Simulation summary

Formula; Space group; Theory; Shear modulus [GPa]; Young's modulus [GPa]; experiment
K3InSb2; Ibam; r2SCAN meta-GGA; 7; 19; -
Ta₂AuAl₃; P6₃/mmc, no. 194; r2SCAN meta-GGA; 112; 277; -
NdCrB₄; Pbam, no. 55; r2SCAN meta-GGA; 189; 427; -
GaPSe₂S₂; P2₁/c, no. 14; r2SCAN meta-GGA; 7; 16; -
Sr4CaO5; R-3m; r2SCAN meta-GGA; 62; 154; -
Tb₄RuTe; Pnma, no. 62; r2SCAN meta-GGA; 31; 78; -
CsBaBi₂; Pmmm, no. 47; r2SCAN meta-GGA; 9; 23; -
Y₂AgZn₁₆; R3m, no. 160; r2SCAN meta-GGA; 54; 136; -
ZnBeSe₂; I4̄2d, no. 122; r2SCAN meta-GGA; 41; 104; -
NaBa₆; P1̄, no. 2; r2SCAN meta-GGA; 4; 11; -
FeAg; P4/mmm, no. 123; r2SCAN meta-GGA; 47; 125; -
BaAgIn₆; P4/mmm, no. 123; r2SCAN meta-GGA; 20; 52; -
InAl₂As₃; Cc, no. 9; r2SCAN+rVV10; 39; 98; -
BaIn2Sb4; Pnma; r2SCAN+rVV10; 23; 57; -
SrLa₅Bi₆; C2/m, no. 12; r2SCAN+rVV10; 23; 60; -
cubic diindium trioxide; -; r2SCAN+rVV10; 64; 172; In2O3 (phase not stated): Young's modulus = 160.03 GPa (film, 298 K, crystallised by plasma bombardment at -800 V bias, on glass, 30 nm indentation depth, nanoindentation)
TaAs₂ (tantalum diarsenide); C2/m, no. 12; r2SCAN meta-GGA; 105; 254; -
Mg2HgSeS2; Cmc21; r2SCAN+rVV10; 17; 46; -
Sc3AsTe2; R-3m; r2SCAN+rVV10; 47; 118; -
Zn₃In₂O₆; R3m, no. 160; r2SCAN meta-GGA; 48; 131; -
Cu₂ZnGeTeS₃; Cm, no. 8; r2SCAN meta-GGA; 33; 86; -
Li₅Ni₃Ti₂O₁₀; P1̄, no. 2; r2SCAN+U; 84; 210; -
La2Mn2O3Se2; I4/mmm; r2SCAN meta-GGA; 45; 114; -
YOsB₂; Pnma, no. 62; r2SCAN meta-GGA; 136; 338; -
Sr₃(BO₃)₂ (strontium orthoborate); Pnnm, no. 58; r2SCAN meta-GGA; 34; 91; -
CaP; P-62m; r2SCAN meta-GGA; 36; 90; -
NiPd2Te2; Ibam; r2SCAN meta-GGA; 27; 75; -
ScZr₂Sb; Cmcm, no. 63; r2SCAN meta-GGA; 42; 109; -
ordered Cd₀.₂Zn₀.₈Se₀.₈S₀.₂; I4̄, no. 82; r2SCAN meta-GGA; 27; 71; -
weberite-type Na₂MgCrF₇; -; r2SCAN meta-GGA; 40; 101; -
Zr₃CoSi₃; C2/m, no. 12; r2SCAN meta-GGA; 103; 253; -
C49-titanium disilicide; -; GGA-PBEsol; 116; 274; "TiSi2 (C49, Cmcm): Young's modulus = 142 GPa (film, wafer curvature); TiSi2 (Fddd): shear modulus = 116.9 GPa (single crystal, Hill average of Nakamura's measured elastic constants)"